Computed values

tetragonal ordered Ga0.25Al0.75P0.5Sb0.5 in No. 115 / SevenNet-l3i5 (machine-learned potential) / C44 35.10 GPa / Poisson's ratio (Voigt–Reuss–Hill average) 0.293 / theoretical Vickers hardness (Hv, empirical model) 4.283 GPa / longitudinal wave velocity of the polycrystalline aggregate 5.044 km/s / transverse acoustic velocity vT in polycrystalline form 2.729 km/s / Debye temperature ΘD from the average sound velocity 310.7 K
ZnTe in P63mc, -2% biaxial strain in the (0001) plane / DFT (PBEsol) / total energy per atom referenced to zero strain 7.859 meV/atom / mean biaxial stress (tension positive) -2.245 GPa
Sn2GeSi4 in R3m / GFN1-xTB (tight binding) / atomic volume 24.7 Å3/atom
rock-salt ZrC in Fm-3m / DFT (PBE) / atomic volume 13.2 Å3/atom; vs experiment: volume 12.98 Å³/atom (298 K, diffraction)
orthorhombic thorium disulfide in No. 62, on the lattice of ThSe2 / DFT (r2SCAN) / computed E_gap 2.07 eV
orthorhombic Fe7Pt8Pd in No. 65 / DFT (PBE) (remark: doubtful: it includes the strain energy of another functional's geometry) / E_f -0.21 eV atom⁻¹
anatase-type ZrO2 in I41/amd, -1.5% biaxial strain in the (001) plane / DFT (PBEsol) (remark: without LO-TO splitting) / highest-frequency Γ mode without LO–TO splitting 651 cm-1; vs experiment: unstrained ZrO2 (monoclinic, P21/c): highest zone-centre phonon 753 cm⁻¹ (powder, Raman spectroscopy)
hexagonal TaZrN2 in No. 187 / DFT (PBE) (remark: doubtful) / average electron speed at the Fermi level 4.415 10⁵ m/s
trigonal SnSi5 in No. 156 / DFT (LDA) / frequency of the lowest Γ-point optical mode (negative values denote imaginary frequencies) 70.10 cm-1
trigonal MoRu2Ir2Al4 in No. 156 / PET-OMat-S (machine-learned potential) / atomic volume 17.1 Å3/atom
tetragonal CrFeNi2 in No. 99 / DFT (PBE) / density of states within about 0.2 eV of the Fermi energy 1.035 states/eV per atom / average electron speed at the Fermi level 2.757 10⁵ m/s / spin polarization P close to the Fermi level -6.00 % / highest spin magnetic moment among all atomic sites 2.224 μB
tetragonal SnPbSeTe in No. 123, +1.5% uniaxial strain along [001] / DFT (PBEsol) / ⟨ε⊥⟩ -0.075 %
MnRuPt3Ni3 in P4mm, +3% biaxial strain in the (001) plane / DFT (PBE) / cell length a 3.951 Å / unit cell dimension c 7.069 Å / mass per unit volume 13.80 g cm⁻³ / avg. NN distance rNN 2.585 Å / shortest center-to-vertex distance in the Ru coordination polyhedron 2.584 Å / distance from ruthenium to the furthest atom in its first coordination sphere 2.812 Å
orthorhombic ordered CdS0.4Se0.4Te0.2 in No. 44 / DFT (LDA) / CBM effective mass 0.06 m0
MnHg2S3 in I-4m2 / hybrid DFT (HSE06) / magnetization M 0.00 Bohr magnetons per atom
GaAl7P8 in Pm, -2% uniaxial strain along [010] / DFT (r2SCAN) (remark: without LO-TO splitting) / highest-frequency Γ mode without LO–TO splitting 446 cm-1